First-principles data

PBE+U gives Mn2F5 (manganese fluoride) (C2/c, no. 15) a formation energy of -2.81 eV atom⁻¹.

r²SCAN+rVV10 predicts that VPS3 (vanadium phosphorus trisulfide) (P-31m, no. 162) (orbitals: P S V) has an E_exfol of 16.6 meV Å⁻², a P s-projected share of the highest occupied states of the isolated monolayer of 0.0 %, a P p contribution to the monolayer valence band maximum of 1 %, a S s-projected share of the highest occupied states of the isolated monolayer of 0.0 %, a S p contribution to the monolayer valence band maximum of 15 % and a V s-projected share of the highest occupied states of the isolated monolayer of 1 %.

DFT-HSE06 predicts that LaGaO3 (lanthanum gallate) (Imma, no. 74) has a calculated min. direct gap of 5.31 eV. In experiments on LaGaO3 (orthorhombic perovskite, Pnma), the band gap is 4.4 eV.

PBE+U gives CrMoO4 (chromium molybdenum oxide) (Cmmm, no. 65) an atomic volume of 10.9 Å³ per atom.

r²SCAN+U gives LuCrO3 (lutetium chromite) (R3c, no. 161) a maximum on-site magnetic moment of 2.39 Bohr magnetons, a magnetization of 0.00 T and an energy of the lowest non-ferromagnetic order relative to the ferromagnetic state of -14 meV per magnetic atom. Measurements on LuCrO3 (Pnma) find an ordered moment of 2.76 μB (for Cr, at 1.5 K, by neutron diffraction, on a powder).

DFT-HSE06 gives As2TeSe2 (Cm, no. 8) a calculated min. direct gap of 1.28 eV and a calculated fundamental gap including spin–orbit effects of 0.83 eV. Measurements on As2TeSe2 (amorphous) find an optical gap of 1.01 eV (optical absorption edge).

r²SCAN+rVV10 gives PbTaO4 (lead tantalum oxide) (C2/c, no. 15) an atomic volume of 13.0 Å³ per atom.

DFT-PBE gives CeTaO4 (P2/c) a maximum on-site magnetic moment of 0.89 Bohr magnetons, a magnetization of 0.00 T and an energy of the lowest non-ferromagnetic order relative to the ferromagnetic state of -23 meV per magnetic atom.

DFT-r2SCAN predicts that PdBF5 (Imm2, no. 44) has a net magnetic moment μ of 0.00 μ_B/atom.

r²SCAN+U gives Ni6MnO7 (C2/m) a net magnetic moment μ of 0.00 μ_B/atom.

r²SCAN+U gives Li5Fe3O8 (lithium iron oxide) (P2/m, no. 10) a D_calc of 3.94 g/cc, a decomposition energy ΔEd (compound minus competing phases) of 55 meV per atom and an electronic DOS g(EF) of 0.10 per eV per atom.

r²SCAN+rVV10 gives Ba2H2B2O5(OH)2 (C2, no. 5) a bulk modulus B0 of 65 GPa.